First-principles data

[r²SCAN with HSE06 band edges] potassium sodium sulfide (KNaS) (Pnma), Cl substitutional on S (Cl(S)), growth conditions giving the lowest defect formation energy (remark: further charges may be stable): defect formation energy with E_F halfway between the VBM and CBM = -0.25 eV
[HSE06] Li2ZnSnSe4 (Pc), F on Se's site, site 2a at 0.38 0.33 0.25: (+/-) thermodynamic transition level above the valence band edge = 1.47 eV, (+/-) thermodynamic transition level below the conduction band edge = 1.10 eV
[r²SCAN with HSE06 band edges] perovskite YGaO3 (Pnma), interstitial Ga (remark: further charges may be stable): (3+/2+) thermodynamic transition level above the valence band edge = 3.89 eV, (3+/2+) thermodynamic transition level below the conduction band edge = 1.93 eV, (2+/+) thermodynamic transition level above the valence band edge = 4.87 eV, (2+/+) thermodynamic transition level below the conduction band edge = 0.95 eV
[HSE06] SrSeO3 (P2_1/m), Li substitutional on Sr (Li(Sr)) (remark: further charges may be stable): (0/-) thermodynamic transition level above the valence band edge = 0.70 eV, (0/-) thermodynamic transition level below the conduction band edge = 4.45 eV
[r2SCAN] Cr1.5Co0.5B (I4/mcm), randomly substituted solid solution: ΔH_mix = 26.2 meV per atom, mixing enthalpy interaction parameter = 0.210 eV per shared site, net spin magnetic moment per atom = 0.27 μB/atom, mass density = 7.10 g/cc, relative volume deviation from Vegard's law = 1.7 %
[HSE06] indium selenide (InSe) (Pnnm), (100) surface, terminated by Se over In and Se, from the bulk band edges: E_vac − E_CBM = 5.5 eV [expt.: InSe (layered, R3m): electron affinity 4.45 eV (few layers)]
[r²SCAN+rVV10] Ba-Rh compound Ba2Rh (C2/m): repeat distance per layer in the bulk = 7.27 angstrom, shortest interatomic distance between layers = 4.66 angstrom
[r²SCAN with HSE06 band edges] MoO3 (Pna21), S on O's site, site 4a at 0.2 0.29 0.46 (remark: further charges may be stable): zero-phonon line (ZPL) for hole capture at q = +2 = 2.21 eV, reorganisation energy λ for hole capture by a centre of charge +2 = 1.11 eV, avg. phonon energy (h⁺ capture at q = +2) = 53 meV, classical barrier for nonradiative hole capture in charge state +2 = 0.27 eV, luminescence peak if a centre of charge +2 captures a hole radiatively = 1.10 eV, 300 K emission peak width (FWHM) for capture of a VBM hole by the +2 charge state = 0.65 eV
[r²SCAN+rVV10 with HSE06 band edges] Y-Au-Bi compound Y3Au3Bi4 (I-43d), Au vacancy (V(Au)): (0/-) thermodynamic transition level above the valence band edge = 0.01 eV, (0/-) thermodynamic transition level below the conduction band edge = 0.74 eV
[HSE06] cubic Y2O3 (Ia-3), vacancy of O next to interstitial H (remark: the atom fills the vacancy): total magnetisation (charge state +1) = 0 μ_B
[PBE0] indium gallium zinc oxide (InGaZnO4) (P2/m), W substitutional on In next to a Ga vacancy (W(In)–V(Ga)), ordered mixed crystal (remark: W_In–v_Ga(0) can rearrange into a lower defect; W_In–v_Ga can rearrange into a lower defect; W_In(+3) may not be converged; v_Ga can rearrange into a lower defect): pair binding energy for (W(In)–V(Ga))^0 formed from W(In)^3+ + V(Ga)^3- (isolated defects minus complex) = 3.11 eV
[r²SCAN with HSE06 band edges] zircon-type YAsO4 (I4_1/amd), As interstitial (As(i)): (-/3-) thermodynamic transition level above the valence band edge = 5.17 eV, (-/3-) thermodynamic transition level below the conduction band edge = 0.94 eV